Simulation summary

vdW-DF-cx predicts that a neutral Si<sub>Sn</sub> center (site 2 of 4) in Sn<sub>2</sub>Si<sub>5</sub> (space group No. 160) (42-atom cell) has a density of states within about 0.4 eV of the Fermi level of 0.061 states/eV per atom.
DFT (PBE) gives the (0 0 1) surface plane of Zr<sub>2</sub>HfN<sub>3</sub> (space group No. 139) (13.7 Å film) a work function of 2.12 eV.
DFT (PBE) predicts that the (3 1 1) surface plane of face-centered cubic Au (13.8 Å film) has a mean distance to the nearest neighbour of 2.882 Å, a distance between the film's outermost nuclei of 12.28 Å and a shortest distance between two atoms of 2.837 Å.
PBE+D3 gives a neutral V<sub>O</sub> center (site 4 of 6) in SnGa<sub>4</sub>SiO<sub>10</sub> (space group No. 38) (48-atom cell, from the pure elements) (remark: doubtful: it includes the strain energy of another functional's geometry) a defect formation energy of 4.45 eV.
PET-OMat-S+D3(BJ) (machine-learned potential) predicts that Ga4AlP4As (space group Cm) has a volume of 20.7 Å³/atom.
Experimentally, Sb2Se3 (orthorhombic, Pnma) has a formation enthalpy of -127.6 kJ/mol (298 K). PET-MAD-S 1.6 (machine-learned potential) gives rhombohedral Sb2Se3 (space group R-3m) (remark: doubtful: it includes the strain energy of another functional's geometry) an energy of formation of -0.25 eV/atom.
RPBE predicts that the (0 1 0) surface plane of ordered W<sub>0.5</sub>Mo<sub>0.5</sub> (space group No. 65) (8.9 Å film) (remark: doubtful: it includes the strain energy of another functional's geometry) has a surface energy of 2.84 J/m2.
DFT (PBEsol) predicts that NiPtIr<sub>2</sub>Si<sub>4</sub> (space group No. 6) has a lattice constant a of 5.315 Å, a lattice constant b of 3.497 Å, a lattice constant c of 5.983 Å, a density of 11.21 g/cm³, a mean distance to the nearest neighbour of 2.379 Å and a mean distance from Ni to its 10 nearest neighbours of 2.597 Å.
DFT (PBEsol) predicts that an In<sub>Sn</sub> center in ordered Sn<sub>0.5</sub>Ge<sub>0.5</sub>Se<sub>2</sub> (space group No. 82) (under +1.5% of biaxial strain in the (001) plane, 1 in 5) (remark: doubtful: the moment doesn't fit the electron count, so bands are partly filled on this k-mesh) has a net spin moment of the cell of 0.858 μB and a largest spin moment on one atom of 0.069 μB.
rVV10 gives ordered GeS<sub>0.5</sub>Se<sub>0.5</sub> (space group No. 26) a volume of 23.7 Å³/atom.
optB88-vdW gives MoReS3Se (space group P3m1) (remark: doubtful: the cell's symmetry or starting geometry may have kept it from a lower structure) a density of states within about 0.4 eV of the Fermi level of 0.393 states/eV per atom.
SevenNet-0+D3(BJ) (machine-learned potential) predicts that Bi<sub>2</sub>Sb<sub>2</sub>S<sub>3</sub>TeSe<sub>2</sub> (space group No. 6) has a bulk modulus of 36 GPa.
DFT (PBE) predicts that a (0001) thin film of MnNb<sub>2</sub> (about 11 Å thick ({111} on the underlying cubic axes)) has a density of states within about 0.2 eV of the Fermi level of 1.024 states/eV per atom.
DFT (PBEsol) predicts that ZnCdV2O7 (space group C2) has a shear modulus (Hill average) of 23.94 GPa, a Young's modulus (Hill average) of 66.63 GPa, a highest zone-centre vibration of the computed cell of 902.9 cm⁻¹, an energy of mixing from Zn2V2O7 and Cd2V2O7 in the C2/m structure of 7.516 meV/atom, a Poisson's ratio (Hill average) of 0.392 and a longitudinal speed of sound in a polycrystal of 5.423 km/s.
DFT-LDA gives HfSi2GeO8 (space group P-1) a hole mass (harmonic mean over directions) of 1.577 m_e and an energy of mixing from Si3GeO8 and Hf3GeO8 in the C2/m structure of 67.46 meV/atom.
As measured, Al0.4Ga0.6N (alloy, wurtzite, P63mc) has a band gap of 4.22 eV (film, 295 K, optical transmission). PW91 gives Pb substituting for Ga (site 2 of 2) in Ga3Al2N5 (space group I-4m2) (1 in 15) (remark: doubtful: the moment doesn't fit the electron count, so bands are partly filled on this k-mesh) a calculated widest gap near the Fermi level of 1.584 eV and a calculated gap between filled and empty levels of 0.000 eV.